DFT results

crystal, symmetry, case, method, average volume per atom [A^3/atom], experimental value
trigonal Rb₂Tl₂V₂O₇, P-3m1, -, DFT (r2SCAN), 18.7, -
LaIn7Al24P32, P-43m, -, r2SCANh, 21.9, -
La4Zn3O9, P21/c, -, DFT (PBEsol), 15.5, -
monoclinic Tl₂Se₃ (dithallium triselenide), C2/c, -, DFT (r2SCAN), 28.8, -
orthorhombic Sc₅As₂Se, Pnma, -, DFT (r2SCAN), 19.6, -
orthorhombic Sc₃Bi₂S, Immm, -, DFT (r2SCAN), 23.9, -
orthorhombic ScPdZn, Cmcm, -, DFT (r2SCAN), 17.1, -
tetragonal YZrSb, I4/mmm, -, DFT (r2SCAN), 25.4, -
cubic GdTaRu₂, Fm-3m, -, DFT (r2SCAN), 17.5, -
LiCuP, C2/m, -, DFT (r2SCAN), 13.9, -
orthorhombic MgCd₃Te₄, Amm2, -, HSEsol, 33.9, -
orthorhombic LiFeSnO₄, Imma, -, hybrid DFT (HSE06), 11.4, -
NaScSi₂O₆ pyroxene, -, -, hybrid DFT (HSE06), 11.5, volume = 11.38 Å³/atom (diffraction)
trigonal La₂SbCl₂, P-3m1, -, r2SCAN+rVV10, 30.1, -
cubic MgCd₃S₄, P-43m, -, DFT (r2SCAN), 24.6, -
Co3Pt2Ga8, Cmmm, -, DFT (PBEsol), 14.8, -
SrMn2Sb2, P-3m1, -, r2SCAN+rVV10, 27.8, -
tetragonal Mo₆AlGe, P-4m2, -, DFT (r2SCAN), 15.1, -
rhombohedral SbAs₇Te₈Se₄, R3m, without spin polarization, HSE06+D3, 25.2, -
orthorhombic SrMgPt, Pnma, -, DFT (r2SCAN), 24.0, -
rhombohedral Y₁₆Zr₁₅SnO₅₆, R-3m, -, DFT (r2SCAN), 13.1, -
hexagonal Al₃BC₃, P6₃/mmc, -, hybrid DFT (HSE06), 11.3, -
rhombohedral Tl₂PbCr₂O₈, R-3m, -, r2SCAN+rVV10, 15.5, -
trigonal V₆C₅, -, -, DFT (r2SCAN), 9.7, volume = 9.79 Å³/atom (diffraction)